DFT results

InNaO [P4/mmm] was studied in PBE, where its D(E) averaged from about 0.4 eV below to about 0.4 eV above E_F equals 0.219 states/eV per atom.
SnC [No. 186] was studied in PBEsol, where its ρ equals 6.811 g/cc, its ⟨d_NN⟩ equals 2.179 Å, its a-axis lattice constant equals 3.558 Å, its unit-cell edge length c equals 23.25 Å and its average distance from the Sn site to its 4 nearest neighbors equals 2.179 Å.
KAlZr2O6 [Amm2] (started as Cm) was studied in r2SCAN, where its relative total energy (Amm2 phase taken as zero) equals 0.00 meV/atom.
HfZrS4 [No. 7] was studied in PBE, where its calculated direct gap E_g,dir equals 1.339 eV.
Within r2SCAN, NaLiMg2F6 [Amm2] (at 10 GPa) is found to have an orientationally averaged effective hole mass (harmonic average) of 2.289 m₀.
Within LDA, Na2TiMoO6 [R3] (+3% biaxial strain in the (0001) plane) (remark: doubtful) is found to have an orientationally averaged effective hole mass (harmonic average) of 2.590 m₀.
AuLi2AsS4 [No. 111] was studied in PBEsol, where its enthalpy of formation equals -0.50 eV/atom.
InGe2TaTe8 [No. 8] (uniaxial strain ε = +0.75% along [010]) was studied in rev-vdW-DF2, where its mean atomic volume equals 30.9 Å3/atom.
CaZn3O4 [No. 6] was studied in PBE, where its average distance from the Ca site to its 4 nearest neighbors equals 2.211 Å.
Ca3AsSb [No. 25] was studied in PBE (remark: doubtful), where its static relative permittivity equals 11.3.
CdCl2-type NiCl2 was studied in rev-vdW-DF2, where its bulk modulus B equals 32 GPa. Measurements on it find a bulk modulus of 25.3 GPa.
Within r2SCAN, GaAl2As3 [No. 156] (biaxial ε_∥ = +0.5%, (0001) plane) is found to have a mean atomic volume of 23.0 Å3/atom.
Within PET-MAD-S 1.6 (machine-learned potential), Ag3NbS4 [P-43m] (remark: without LO-TO splitting) is found to have a highest phonon wavenumber at q = 0 (without LO–TO splitting) of 387 cm⁻¹.
Within PET-OMat-S (machine-learned potential), SiC [No. 119] is found to have a mean atomic volume of 10.8 Å3/atom. In the lab, SiC (24-layer polytype, R3m) shows a volume of 10.37 Å³/atom (diffraction).
Within PBE, CoAl3 [Pm-3m] (+3% uniaxial strain along [111], other dimensions held) (remark: without LO-TO splitting) is found to have a highest phonon wavenumber at q = 0 (without LO–TO splitting) of 406 cm⁻¹.
Cu2AlGaO4 [No. 164] was studied in PBEsol, where its C33 equals 538.8 GPa, its C44 equals 33.46 GPa, its Poisson's ratio from the Hill-averaged bulk and shear moduli equals 0.321, its polycrystalline longitudinal elastic wave velocity v_l equals 6.845 km s⁻¹, its polycrystalline transverse sound velocity equals 3.512 km s⁻¹ and its Θ_D (elastic) equals 536.0 K.
LaLuO3 [C2/m] (+1.5% uniaxial strain along [010]) was studied in PBE, where its m_e* equals 1.34 m₀.
WMo [No. 40] (biaxial ε_∥ = +3.6%, (010) plane) was studied in optB88-vdW, where its D(E) averaged from about 0.2 eV below to about 0.2 eV above E_F equals 0.557 states/eV per atom.
Mg4Zr2SnSiN8 [No. 1] was studied in SevenNet-0+D3(BJ) (machine-learned potential), where its mean atomic volume equals 13.2 Å3/atom.
Within PBE+D3(BJ), CsHg4As3 [No. 123] is found to have a calculated band gap of 0.00 eV.
Within r2SCAN, α-Ti [P63/mmc] (remark: doubtful) is found to have an average v_F of 2.949 10⁵ m/s.
A two-dimensional crystal of WMoO6 (ΔL/L_0 = +2% along the in-plane direction orthogonal to a shortest lattice vector, other dimensions clamped) was studied in PBE, where its m_e* equals 0.69 m₀.
NbMo3Te8 [No. 187] was studied in LDA (remark: doubtful), where its D(E) averaged from about 0.4 eV below to about 0.4 eV above E_F equals 0.279 states/eV per atom.
Within HSE06@PBE, Ga2AlAs3 [No. 119] is found to have a calculated direct gap E_g,dir of 1.625 eV.
Within PET-MAD-S 1.6+D3(BJ) (machine-learned potential), Li5NCl2 [No. 166] (under 12 GPa pressure) is found to have a mean atomic volume of 10.7 Å3/atom.
Within PBE, NiFe2 [I4/mmm] is found to have a D(E) averaged from about 0.2 eV below to about 0.2 eV above E_F of 0.805 states/eV per atom, an average v_F of 3.582 10⁵ m/s, a near-E_F spin polarization of -40.16 % and a largest atomic spin magnetic moment of 2.545 Bohr magnetons.
InGaS2 [No. 186] was studied in LDA, where its bulk modulus B equals 41 GPa.
Mn2ZnS3 [No. 15] was studied in r2SCAN (remark: not the ground state; doubtful: it includes the strain energy of another functional's geometry), where its energy per atom referenced to the Immm atomic arrangement equals -8.917 meV/atom.
Li2PdH2 [I4/mmm] was studied in PBEsol, where its D(E) averaged from about 0.2 eV below to about 0.2 eV above E_F equals 0.091 states/eV per atom, its directionally averaged bare plasma frequency equals 3.374 eV, its unscreened plasma energy in the basal plane equals 4.059 eV, its ħω_p,c equals 1.090 eV, its ρ × λ (directional average) equals 33.15 10⁻¹⁶ Ω m² and its bulk resistivity × MFP, basal plane equals 23.04 10⁻¹⁶ Ω m².
HfSSe [No. 156] was studied in LDA, where its calculated band gap equals 0.46 eV.
MnRuCo2Pt2Ni2 [No. 123] was studied in MACE-MPA-0 (machine-learned potential) (remark: without LO-TO splitting), where its highest phonon wavenumber at q = 0 (without LO–TO splitting) equals 250 cm⁻¹.
CoNiCu4 [No. 166] was studied in PBEsol, where its calculated band gap equals 0.00 eV.